DFT results

We ran PET-OMAD-S (machine-learned potential) on InScAl2N4 (R-3m) and found that its volume per atom is 10.1 Å3/atom.

We ran GGA-PBEsol on B2 TiRu and found that its volume per atom is 14.1 Å3/atom. As measured, it has a volume of 14.42 Å³/atom (diffraction).